Task: estimate the DFT-PBEsol result for the (10-10) surface of LaY (P63/mmc) (9.6 Å film).
Answer: workfunction 3.28 eV

Task: estimate the DFT-r2SCAN result for the (010) surface of NbTiGe2 (Cmmm) (9.5 Å film).
Answer: workfunction 3.77 eV

Q: What does DFT-PBEsol give for the (001) surface of rock-salt NbC (Fm-3m) (11.1 Å film)?
A: The workfunction is 3.76 eV.
In experiments on NbC (Fm-3m), the work function is 3.8 eV.

Task: estimate the DFT (LDA) result for the (11-20) surface of ZrBeSi (P63/mmc, #194) (3.7 Å film).
Answer: workfunction 4.26 eV

Q: What does DFT-PBE give for the (11-20) surface of Si2CGe (R3m, #160) (5.3 Å film)?
A: The workfunction is 4.99 eV.

Task: estimate the DFT-PBEsol result for the (1 1 0) surface of B19 MgCd (4.1 Å film).
Answer: workfunction 3.67 eV

Task: estimate the DFT-r2SCAN result for the (0001) surface of α-elemental thallium (5.6 Å film).
Answer: workfunction 3.77 eV
When Tl (P63/mmc) is measured, the work function is 3.84 eV (compiled value for the polycrystalline element).

Q: What does DFT-PBE give for the (0 1 0) surface of Zr3WRu2Si3 (Amm2, #38) (5.9 Å film)?
A: The workfunction is 3.91 eV.

Task: estimate the PBE+SOC result for the (0001) surface of rhombohedral elemental antimony (14.7 Å film).
Answer: workfunction 4.18 eV
When Sb (rhombohedral, R-3m) is measured, the work function is 4.6 eV.

Q: What does DFT-PBEsol give for the (0 1 0) surface of HfTiSi4 (Amm2, #38) (7.2 Å film)?
A: The workfunction is 4.55 eV.

Task: estimate the rev-vdW-DF2 result for a 2D form of MoReS3Se (Pm, #6) (2 layers) (remark: doubtful).
Answer: workfunction 4.40 eV

Task: estimate the DFT-PBEsol result for the (0 1 0) surface of PdNiSi2 (Pmc21, #26) (5.9 Å film).
Answer: workfunction 4.22 eV